| Crystal | Space group | Case | Method | Remark | Result | measured |
|---|---|---|---|---|---|---|
| monoclinic MnSb₂S₄ | C2/m, monoclinic | +1.5% biaxial strain in the (001) plane | HSEsol | - | magnetic moment per atom 0.71 μB per atom | - |
| Ga2 In1 O6 Sc1 | P-3m1, trigonal | - | DFT-PBEsol | - | C13 139.3 GPa; C33 276.4 GPa; C44 98.38 GPa; Poisson's ratio (Hill) 0.315; isotropic aggregate VP 7.158 km/s; polycrystalline transverse sound velocity 3.719 km/s | - |
| Cs2 N2 O1 Zn3 | P6/mmm, hexagonal | - | PBE+D3(BJ) | doubtful: it includes the strain energy of another functional's geometry | ΔEf 0.07 eV atom⁻¹ | - |
| Li1 Ni1 | Pm-3m, cubic | - | DFT-PBE | - | DOS near EF (about ±0.2 eV) 0.856 states/eV per atom; mean Fermi speed 3.493 10⁵ m/s | - |
| Br1 In1 O1 | Pmmn, orthorhombic | - | PET-OMat-S+D3(BJ) (machine-learned potential) | - | lowest q = 0 optical phonon frequency ν_opt (minus sign if imaginary) 43.41 cm-1 | - |
| B1 Ga1 P2 | R3m, rhombohedral | - | DFT-PBE | - | bulk modulus B0 104 GPa | - |
| ordered MnS₀.₅Se₀.₅ | P4mm, tetragonal | +0.5% biaxial strain in the (001) plane | rVV10 | - | strain along the (001) plane normal -0.520 % | - |
| O6 Pr2 Ti1 Zn1 | Fm-3m, cubic | - | PET-OMat-S (machine-learned potential) | - | lowest q = 0 optical phonon frequency ν_opt (minus sign if imaginary) -265.2 cm-1 | - |
| h-BN | - | -3% biaxial strain in the (0001) plane | rev-vdW-DF2 | doubtful | reciprocal of the direction-averaged inverse hole effective mass 1.095 m₀ | - |
| Al3 As2 Ga1 Sb2 | Fmm2, orthorhombic | - | PET-OMAD-S (machine-learned potential) | - | modulus of rigidity (Hill average) 32.32 GPa; polycrystalline Young's modulus (Hill) 81.48 GPa | - |
| BiTaO4 | Cmmm | - | DFT-PBEsol | - | mean atomic volume 14.1 Å^3/atom | BiTaO4 (Pnna): volume = 13.72 Å³/atom (diffraction) |
| Ba2 Bi1 Nb1 O6 | Pmm2, orthorhombic | - | DFT-PBE | - | computed band gap Eg 1.24 eV | Ba2 Bi1 Nb1 O6 (double perovskite, R-3): band gap = 2.8 eV (film, 300 K, UV-vis-NIR absorption) |
| Hf1 O6 Si2 | C222, orthorhombic | -1% uniaxial strain along [010] | DFT-PBE | - | electron band mass 0.57 m₀ | - |
| Ga1 In2 S3 | Immm, orthorhombic | +0.75% biaxial strain in the (001) plane | DFT-PBE | - | mean atomic volume 22.1 Å^3/atom | - |
| As1 In3 P2 | Pmm2, orthorhombic | +1% biaxial strain in the (001) plane | PBE0 | - | computed band gap Eg 1.55 eV | - |
| GaAl2N3 | Cmc21 | -1.6% biaxial strain in the (001) plane | DFT-PBEsol | - | total energy per atom referenced to zero strain 7.940 meV per atom; average of the two in-plane principal stresses (tension taken as positive) -7.564 GPa | - |
| Co1 Cu12 La1 | Fm-3c, cubic | - | DFT-PBE | - | maximum local spin moment 0.940 μB | - |
| GaInSe3 | - | sheet | DFT-HSE06 | - | E_vac − E_CBM 5.83 eV | - |
| YSc2In2N5 | R-3m | +0.8% biaxial strain in the (0001) plane | DFT-PBEsol | - | electron band mass 0.35 m₀ | - |
| As1 Ga4 P1 Sb2 | P1, triclinic | P1 order with 58% unlike pairs | DFT (LDA) | - | energy difference ΔE with respect to the Cm arrangement having 46% dissimilar-atom pairs -15.08 meV per atom | - |
| MgO | Fm-3m | +2.4% biaxial strain in the (001) plane | GW (G₀W₀@PBEsol) | - | computed Eg (direct) 6.494 eV | unstrained MgO (magnesia, Fm-3m): band gap = 7.8 eV |
| ordered Sc₀.₅Al₀.₅N | P3m1, trigonal | +3% biaxial strain in the (0001) plane | DFT-r2SCAN | - | total energy per atom referenced to zero strain 13.78 meV per atom; average of the two in-plane principal stresses (tension taken as positive) 5.322 GPa | - |
| CoGe | P63/mmc | - | DFT (LDA) | - | mean atomic volume 15.4 Å^3/atom | - |
| Mg3Ir | P63/mmc | - | DFT-PBE | - | computed band gap Eg 0.00 eV | - |
| Hf2RuNi | P4/mmm | +2% biaxial strain in the (001) plane | DFT-r2SCAN | - | DOS near EF (about ±0.2 eV) 0.678 states/eV per atom | - |
| HfPtS2Se2 | Pm | -3% uniaxial strain along [010] | GW (G₀W₀@PBE) | - | computed band gap Eg 0.95 eV | - |
| CrMoO6 | - | sheet, +0.5% biaxial strain in its plane | DFT-r2SCAN | doubtful | ionization potential 9.13 eV | - |
| Al3 Cu3 Ir2 | P-6m2, hexagonal | at 4 GPa | DFT-PBE | - | mean atomic volume 14.5 Å^3/atom | - |
| Co2 Fe3 Mn1 O8 | R-3m, rhombohedral | - | PBE+U | - | maximum local spin moment 4.280 μB | - |
| chalcopyrite MgSiN2 | I-42d | - | MACE-MPA-0+D3(BJ) (machine-learned potential) | - | total-energy difference E − E_Pna21 31.70 meV per atom | - |
| Al2 Bi1 La1 O6 | I-42m, tetragonal | - | SevenNet-l3i5 (machine-learned potential) | - | lowest q = 0 optical phonon frequency ν_opt (minus sign if imaginary) -122.8 cm-1 | - |
| Fe1 Mo1 P1 Sb1 | Pm, monoclinic | - | vdW-DF-C09 | - | DOS near EF (about ±0.2 eV) 0.820 states/eV per atom; spin polarization near the Fermi level -23.77 %; maximum local spin moment 0.778 μB | - |